formula  space group  system  theory  remark  work function [eV]  measured
NbTa2Ge4Si2(001) surface  C222, No. 21  20.0 Å film  DFT-PBEsol  -  4.40  -
B1 yttrium monoselenide(001) surface  -  17.1 Å film  DFT-r2SCAN  -  2.52  -
WNbSi4  -  (001) film, about 12 Å thick, with Al for the outermost Si  DFT-PBEsol  -  3.30  -
ordered BiSbSe0.5Te2.5  -  substitutional Cd impurity at the Sb site (CdSb) (next to 1 Se and 5 Te) in a sheet, 1 in 4  DFT-PBEsol  doubtful  5.12  -
Ag2Pd  -  (001) thin film, about 9 Å thick ({110} on the underlying cubic axes)  DFT (LDA)  -  4.85  -
rutile-type tungsten dioxide(100) surface  -  12.3 Å film  DFT (LDA)  -  6.21  WO2 (P21/c): work function 4.95 eV
graphite (carbon)  P63/mmc, No. 194  isolated sheet, 2 layers  DFT-r2SCAN  -  4.35  C (P63/mmc): work function 4.8 eV (film, 7 layers, Kelvin probe force microscopy in ultra-high vacuum)
ScNbC2  R-3m  (10-10) surface, 5.5 Å film  AM05  -  3.57  -